{"compound": "Ti₂V₂Si₃Ge", "space_group": "Pm", "method": "optB88-vdW", "density of states within about 0.2 eV of the Fermi level [states/eV per atom]": 0.710}
{"compound": "Sn2AsBr", "space_group": "Amm2", "method": "LDA", "volume [Å³ per atom]": 25.5}
{"compound": "Al₂ScN₃", "space_group": "P3m1", "system": "uniaxial strain ∥ [11̄00]: +4.5%", "method": "r²SCAN", "lowest optical phonon at the zone centre (negative if imaginary) [cm⁻¹]": 87.02, "mean electronic relative permittivity": 5.085, "long-wavelength refractive index (mean over directions)": 2.255}
{"compound": "BaPbHf₂O₆", "space_group": "P4/mmm", "method": "GGA-PBEsol", "remark": "without LO-TO splitting", "highest zone-center phonon frequency [cm⁻¹]": 756}
{"compound": "Li₂AgAuPd₂O₄", "space_group": "Pmm2", "system": "under biaxial strain of +2% in the (100) plane, other dimensions fixed", "method": "GGA-PBE", "mean distance to the nearest neighbour [Å]": 2.081, "shortest distance from Ag to its first shell of neighbours [Å]": 2.286, "longest distance from Ag to its first shell of neighbours [Å]": 2.287}
{"compound": "Sr₃AlAs₃", "space_group": "Cmce", "system": "uniaxial strain ∥ [100]: -4.5%", "method": "LAK", "mean electron effective mass [electron masses]": 0.52}
{"compound": "Pb3ZrTi2O9", "space_group": "Cmmm", "method": "LDA", "theoretical smallest direct gap [eV]": 2.035}
{"compound": "scrutinyite-type stannic oxide", "method": "PBEsol0", "theoretical smallest direct gap [eV]": 3.268, "experimental value": "SnO2 (Pbcn): band gap = 3.74 eV (film, optical transmission)"}
{"compound": "Ge₄SeSTe₂", "space_group": "P2/m", "method": "HSEsol", "theoretical smallest direct gap [eV]": 0.285}
{"compound": "InSbTe3", "system": "sheet, -1% uniaxial strain along a shortest lattice vector", "method": "PET-MAD-S 1.6 (machine-learned potential)", "remark": "doubtful: the cells may differ in a second way, such as a distortion that only some of them made, so their differences needn't come from the stated change", "energy relative to the unstrained cell [meV/atom]": -2.819, "uniaxial stress, positive in tension [N/m]": 0.594}
{"compound": "Pd2AuAg", "space_group": "Fm-3m", "system": "on the lattice of Pd2AuIn", "method": "RPBE", "theoretical band gap [eV]": 0.00}
{"compound": "Ru₃Al₄", "space_group": "Cm", "system": "using the Co₃Al₄ cell parameters", "method": "GGA-PBE", "density of states within about 0.2 eV of the Fermi level [states/eV per atom]": 0.516}
{"compound": "ZrNbN₂", "space_group": "P1̄", "method": "rev-vdW-DF2", "remark": "doubtful: it includes the strain energy of another functional's geometry", "energy relative to the Pmma order [meV/atom]": -22.13}
{"compound": "4H diamond (carbon)", "method": "WC", "volume [Å³ per atom]": 5.7, "experimental value": "C (Fd-3m): volume = 5.67 Å³/atom (diffraction)"}
{"compound": "Y3ScO6", "space_group": "Cmc21", "method": "GGA-PBEsol", "theoretical band gap [eV]": 3.77}
{"compound": "InAl₂N₃", "space_group": "Cm", "system": "under biaxial strain of +3% in the (010) plane, other dimensions fixed", "method": "SevenNet-l3i5 (machine-learned potential)", "energy relative to the unstrained cell [meV/atom]": 26.08, "mean in-plane stress, positive in tension [GPa]": 10.65}